Calculated properties

| crystal | space group | system | method | result | observed |
|---|---|---|---|---|---|
| Zr9Ni11 | I4/m | - | r²SCAN | volume per atom 16 Å³/atom | volume = 16.13 Å³/atom (diffraction) |
| CoMn₃Nb₂ | P6₃/mmc, hexagonal | double counting: fixed, bands: r2scan, kelvin: 300 | r2SCAN+DMFT at 300 K with a fixed double counting, paramagnetic | PM-state E_gap (DMFT) 0.0 eV; largest long-lived local moment of the paramagnet along a single axis from dynamical mean-field theory 0.37 μB; maximum DMFT instantaneous local moment √⟨m_z²⟩ 2.13 μB | - |
| A15 GeV₃(211) | Pm3̄n, cubic | - | r²SCAN | workfunction 4.0 eV | - |
| Fe₃Ti₅ | Immm, orthorhombic | - | r²SCAN | density 6.01 g cm⁻³; decomposition energy (negative if stable) 32 meV/atom; atomization energy per atom 4.82 eV/atom; density of states at the Fermi level 0.65 per eV per atom | - |
| NaSrPO4 | P61 | - | HSE | computed direct gap E_g^dir 6.36 eV | - |
| BrTe(201) | C2/m, monoclinic | - | r2SCAN+rVV10 | surface energy 0.2 J/m² | - |
| antiperovskite Co₃InN(211) | - | - | r²SCAN | surface energy 1.6 J/m² | - |
| LiO₆ScSi₂ pyroxene | C2/c, monoclinic | - | r²SCAN | compression modulus 112 GPa | bulk modulus = 111 GPa (clinopyroxene HT-C2/c) |
| AlAsGa₂S₃(010) | Cm, monoclinic | - | r2SCAN+rVV10 | surface energy 0.7 J/m² | - |
| SrIr3Ge2 | P6/mmm | - | r²SCAN | modulus of rigidity 94 GPa; Young's modulus of elasticity 239 GPa | - |
| BiF₅K₂ | Pnma, orthorhombic | - | r2SCAN+rVV10 | modulus of rigidity 15 GPa; Young's modulus of elasticity 39 GPa | - |
| SeSi | Cmc2₁, orthorhombic | - | r²SCAN | density 3.47 g cm⁻³; decomposition energy (negative if stable) 54 meV/atom; atomization energy per atom 3.94 eV/atom | - |
| Pd₅SeTl | P4/mmm, tetragonal | - | the RPA on formation and cohesion (on r2SCAN's orbitals) | cohesive energy in the random-phase approximation 3.49 eV/atom; energy of formation from the elements within the RPA -0.28 eV/atom | - |
| Fe₂Ir₃ | I4/mmm, tetragonal | - | r²SCAN | compression modulus 264 GPa | - |
| KLiS | P4/nmm, tetragonal | - | AFQMC on cohesion (with the RPA's size correction) | AFQMC cohesive energy 3.28 eV/atom; fraction of the cohesive energy due to electron correlation 32 % | - |
| Ca₅N₆Si₂ | C2/m, monoclinic | - | r²SCAN | net magnetization 0.0 Bohr magnetons per atom | - |